DFT results

| Crystal | Theory | Calculated widest gap near the Fermi level [eV] | Calculated gap between filled and empty levels [eV] | lab value |
|---|---|---|---|---|
| delta-gallium(II) selenide | DD-RSH-CAM | 2.139 | 2.139 | GaSe (P63mc): band gap = 2.3 eV (film, 3 layers, 77 K, scanning tunnelling spectroscopy) |